Calculated properties

AuK₄RbAs₂ (R-3m)
functional: MACE-MPA-0+D3(BJ) (machine-learned potential)
G_H: 6.67 GPa
Young's modulus (Voigt–Reuss–Hill average): 18.13 GPa
second-order elastic constant C11: 37.90 GPa
second-order elastic constant C12: 18.02 GPa
second-order elastic constant C13: 8.14 GPa
second-order elastic constant C33: 47.70 GPa

BeCd₃S₂Se₂ (R3m)
functional: PET-OMat-S (machine-learned potential)
G_H: 18.11 GPa
Young's modulus (Voigt–Reuss–Hill average): 48.73 GPa
second-order elastic constant C11: 74.12 GPa
second-order elastic constant C12: 38.31 GPa
second-order elastic constant C13: 37.06 GPa
second-order elastic constant C33: 106.0 GPa

CdCu₂GeSTe₃ (Cm)
functional: DFT (PBEsol)
G_H: 22.72 GPa
Young's modulus (Voigt–Reuss–Hill average): 60.35 GPa
Poisson's ratio (Voigt–Reuss–Hill average): 0.328
longitudinal wave speed c_L in a polycrystal: 3.876 km s⁻¹
polycrystalline transverse sound velocity: 1.961 km s⁻¹
Debye temperature from elastic constants: 222.3 K

InRhTiMg (F-43m)
functional: PET-OMat-S+D3(BJ) (machine-learned potential)
G_H: 43.74 GPa
Young's modulus (Voigt–Reuss–Hill average): 118.0 GPa
second-order elastic constant C11: 154.7 GPa
second-order elastic constant C12: 117.7 GPa
second-order elastic constant C44: 76.89 GPa
Poisson's ratio (Voigt–Reuss–Hill average): 0.349

NiPd₂PtGe₂ (P-4m2)
functional: SevenNet-l3i5 (machine-learned potential)
G_H: 13.22 GPa
Young's modulus (Voigt–Reuss–Hill average): 38.54 GPa
second-order elastic constant C11: 172.9 GPa
second-order elastic constant C12: 135.8 GPa
second-order elastic constant C13: 128.4 GPa
second-order elastic constant C33: 247.7 GPa

InB₄NAs₄ (R3m)
functional: PET-MAD-S 1.6 (machine-learned potential)
G_H: 90.37 GPa
Young's modulus (Voigt–Reuss–Hill average): 218.6 GPa
second-order elastic constant C11: 269.0 GPa
second-order elastic constant C12: 54.95 GPa
second-order elastic constant C13: 43.63 GPa
second-order elastic constant C33: 305.7 GPa

AsSeBr (P2₁/m)
functional: DFT-LDA
G_H: 14.85 GPa
Young's modulus (Voigt–Reuss–Hill average): 38.02 GPa
Poisson's ratio (Voigt–Reuss–Hill average): 0.280

BaB₂SiS₆ (P1)
functional: DFT (PBEsol)
G_H: 32.17 GPa
Young's modulus (Voigt–Reuss–Hill average): 79.66 GPa
Poisson's ratio (Voigt–Reuss–Hill average): 0.238
longitudinal wave speed c_L in a polycrystal: 5.264 km s⁻¹
polycrystalline transverse sound velocity: 3.086 km s⁻¹

InCuTe₂ (Pmn2₁)
functional: PET-MAD-S 1.6 (machine-learned potential)
G_H: 16.96 GPa
Young's modulus (Voigt–Reuss–Hill average): 45.17 GPa
E − E(I-42d): 49.38 meV per atom
Poisson's ratio (Voigt–Reuss–Hill average): 0.332
longitudinal wave speed c_L in a polycrystal: 3.372 km s⁻¹
polycrystalline transverse sound velocity: 1.691 km s⁻¹
experiment: InCuTe2 (I-42d): longitudinal speed of sound 3.516 km/s (polycrystal, 295 K, ultrasonic pulse-echo), transverse speed of sound 1.853 km/s (polycrystal, 295 K, ultrasonic pulse-echo); InCuTe2 (chalcopyrite, I-42d): Young's modulus 64 GPa (ultrasound); InCuTe2 (I-42d): Poisson's ratio 0.313

IrSbP (P2₁/c)
functional: SevenNet-0 (machine-learned potential)
G_H: 27.49 GPa
Young's modulus (Voigt–Reuss–Hill average): 76.68 GPa
Poisson's ratio (Voigt–Reuss–Hill average): 0.395
longitudinal wave speed c_L in a polycrystal: 3.986 km s⁻¹
polycrystalline transverse sound velocity: 1.664 km s⁻¹
Debye temperature from elastic constants: 209.2 K

Sr2SiO4 (Fddd)
functional: rigid-ion Morse (force field)
G_H: 26.70 GPa
Young's modulus (Voigt–Reuss–Hill average): 71.12 GPa
Poisson's ratio (Voigt–Reuss–Hill average): 0.332
longitudinal wave speed c_L in a polycrystal: 5.113 km s⁻¹
polycrystalline transverse sound velocity: 2.565 km s⁻¹
Debye temperature from elastic constants: 342.6 K

PbGe₃ (Cmcm)
functional: PET-MAD-S 1.6 (machine-learned potential)
G_H: 25.99 GPa
Young's modulus (Voigt–Reuss–Hill average): 66.67 GPa
Poisson's ratio (Voigt–Reuss–Hill average): 0.283
longitudinal wave speed c_L in a polycrystal: 3.658 km s⁻¹
polycrystalline transverse sound velocity: 2.014 km s⁻¹
Debye temperature from elastic constants: 221.3 K

Zn₃Mg₂Se₃TeS (Cm)
functional: MACE-MPA-0+D3(BJ) (machine-learned potential)
G_H: 19.81 GPa
Young's modulus (Voigt–Reuss–Hill average): 53.08 GPa
maximum phonon frequency at Γ (simulation cell): 321.3 1/cm
mixing energy relative to Mg₂Zn₃Se₃Te₂ and Mg₂Zn₃Se₃S₂ in the Cm structure: 15.96 meV per atom
Poisson's ratio (Voigt–Reuss–Hill average): 0.340
longitudinal wave speed c_L in a polycrystal: 4.319 km s⁻¹

SiCO2Cl (C2/m)
functional: SevenNet-0 (machine-learned potential)
G_H: 3.05 GPa
Young's modulus (Voigt–Reuss–Hill average): 8.03 GPa
Poisson's ratio (Voigt–Reuss–Hill average): 0.316
longitudinal wave speed c_L in a polycrystal: 2.630 km s⁻¹
polycrystalline transverse sound velocity: 1.365 km s⁻¹
Debye temperature from elastic constants: 162.8 K

AuSr₂ (Fm-3m)
functional: SevenNet-0 (machine-learned potential)
G_H: 8.58 GPa
Young's modulus (Voigt–Reuss–Hill average): 22.96 GPa
second-order elastic constant C11: 49.31 GPa
second-order elastic constant C12: 10.88 GPa
second-order elastic constant C44: 4.65 GPa
Poisson's ratio (Voigt–Reuss–Hill average): 0.339

AlIn₃Sb₂Te₆ (C2/m)
functional: SevenNet-0 (machine-learned potential)
G_H: 14.35 GPa
Young's modulus (Voigt–Reuss–Hill average): 37.14 GPa
maximum phonon frequency at Γ (simulation cell): 189.8 1/cm
mixing energy relative to InSbTe₂ and InAlTe₂ in the R-3m structure: 2.857 meV per atom
Poisson's ratio (Voigt–Reuss–Hill average): 0.294
longitudinal wave speed c_L in a polycrystal: 2.889 km s⁻¹

NaLiHfF6 (P312)
functional: DFT (PBEsol)
G_H: 26.99 GPa
Young's modulus (Voigt–Reuss–Hill average): 68.66 GPa
second-order elastic constant C11: 76.88 GPa
second-order elastic constant C12: 29.58 GPa
second-order elastic constant C13: 37.74 GPa

HfTeH₂ (R3m)
functional: vdW-DF-cx
G_H: 61.23 GPa
Young's modulus (Voigt–Reuss–Hill average): 152.0 GPa
second-order elastic constant C11: 210.8 GPa
second-order elastic constant C12: 54.81 GPa
second-order elastic constant C13: 33.93 GPa

Ga₂WTi₅ (I4/mmm)
functional: DFT (PBEsol)
G_H: 53.65 GPa
Young's modulus (Voigt–Reuss–Hill average): 143.0 GPa
second-order elastic constant C11: 240.0 GPa
second-order elastic constant C12: 76.89 GPa
second-order elastic constant C13: 114.2 GPa
second-order elastic constant C33: 191.3 GPa

CuRhHf₄ (P4/mmm)
functional: PET-MAD-S 1.6 (machine-learned potential)
G_H: 47.97 GPa
Young's modulus (Voigt–Reuss–Hill average): 127.1 GPa
second-order elastic constant C11: 171.1 GPa
second-order elastic constant C12: 84.60 GPa
second-order elastic constant C13: 105.8 GPa
second-order elastic constant C33: 151.0 GPa

Zr2NbSb (Ama2)
functional: SevenNet-0 (machine-learned potential)
G_H: 40.81 GPa
Young's modulus (Voigt–Reuss–Hill average): 110.2 GPa
Poisson's ratio (Voigt–Reuss–Hill average): 0.351
longitudinal wave speed c_L in a polycrystal: 4.769 km s⁻¹
polycrystalline transverse sound velocity: 2.287 km s⁻¹
Debye temperature from elastic constants: 276.9 K

CuV₂ (P2₁/m)
functional: PET-MAD-S 1.6 (machine-learned potential)
G_H: 48.79 GPa
Young's modulus (Voigt–Reuss–Hill average): 133.2 GPa
Poisson's ratio (Voigt–Reuss–Hill average): 0.365
longitudinal wave speed c_L in a polycrystal: 5.618 km s⁻¹
polycrystalline transverse sound velocity: 2.593 km s⁻¹
Debye temperature from elastic constants: 373.6 K

V₂NbTiN₄ (P3m1)
functional: PET-OMat-S (machine-learned potential)
G_H: 72.82 GPa
Young's modulus (Voigt–Reuss–Hill average): 198.1 GPa
second-order elastic constant C11: 322.9 GPa
second-order elastic constant C12: 247.0 GPa
second-order elastic constant C13: 120.8 GPa
second-order elastic constant C33: 505.9 GPa

NbTa (Fd-3m)
functional: MACE-MPA-0 (machine-learned potential)
G_H: 18.93 GPa
Young's modulus (Voigt–Reuss–Hill average): 54.81 GPa
second-order elastic constant C11: 227.9 GPa
second-order elastic constant C12: 146.9 GPa
second-order elastic constant C44: 10.75 GPa
Poisson's ratio (Voigt–Reuss–Hill average): 0.448